{"compound": "rhombohedral AlB5N6", "space_group": "R3, No. 146", "system": "ε = +2% along [0001], all other strain components zero", "method": "GFN1-xTB (tight binding)", "calculated minimum direct band gap [eV]": 5.050}
{"compound": "rutile GeO2", "space_group": "P42/mnm", "system": "at 5 GPa", "method": "PBE", "calculated minimum direct band gap [eV]": 1.861, "observed": "GeO2 (rutile, P42/mnm) at ambient pressure: band gap 4.68 eV"}
{"compound": "orthorhombic O9Pb3Ti2Zr", "space_group": "Pmm2, No. 25", "system": "(001)-plane biaxial strain: +1.6%, cell clamped out of plane", "method": "PBE", "calculated minimum direct band gap [eV]": 2.410}
{"compound": "CuAu-ordered CuInS2", "system": "ε = +2% along [100], all other strain components zero", "method": "HSE03", "calculated minimum direct band gap [eV]": 0.850, "observed": "unstrained CuInS2 (chalcopyrite, I-42d): band gap 1.53 eV"}
{"compound": "tetragonal BaO2STi", "space_group": "P4/mmm, No. 123", "system": "lattice parameters set to PbTiO2S values", "method": "GW (G0W0@PBEsol)", "calculated minimum direct band gap [eV]": 2.209}
{"compound": "wurtzite BP", "space_group": "P63mc", "system": "+0.5% biaxial strain in the (0001) plane", "method": "GW (G0W0@PBE)", "calculated minimum direct band gap [eV]": 3.581, "observed": "BP (F-43m): smallest direct gap 4.25 eV (film, photo- and electroreflectance)"}
{"compound": "zinc-blende CdTe", "space_group": "F-43m", "system": "+1% uniaxial strain along [001]", "method": "GW (G0W0@PBE)", "calculated minimum direct band gap [eV]": 1.244, "observed": "unstrained CdTe (cubic, F-43m): band gap 1.44 eV (direct)"}
{"compound": "hexagonal Ge2Sb2Te5", "system": "strained +5.4% in shear between [11-20] and [0001]", "method": "PBE0@PBE", "remark": "doubtful: the k-points may have missed a band edge, or a crossing of bands", "calculated minimum direct band gap [eV]": 1.048, "observed": "unstrained Ge2Sb2Te5 (hexagonal, P-3m1): optical gap 0.5 eV"}
{"compound": "monoclinic Cd5HgS3Se3", "space_group": "Cm, No. 8", "system": "biaxially strained by +2% in the (001) plane", "method": "PBE", "calculated minimum direct band gap [eV]": 0.365}
{"compound": "SeTeW", "system": "isolated sheet, uniaxially strained by +2.25% along a shortest lattice vector", "method": "r2SCAN", "calculated minimum direct band gap [eV]": 1.310}
{"compound": "matlockite-type BaFBr", "space_group": "P4/nmm", "system": "+2.4% uniaxial strain along [110], other dimensions held", "method": "PBEsol", "calculated minimum direct band gap [eV]": 4.713, "observed": "unstrained BaFBr (P4/nmm): band gap 8.3 eV (excitation spectrum threshold)"}
{"compound": "orthorhombic HfO4Zr", "space_group": "Cmmm, No. 65", "system": "under 4 GPa", "method": "HSE06@PBE", "calculated minimum direct band gap [eV]": 5.731}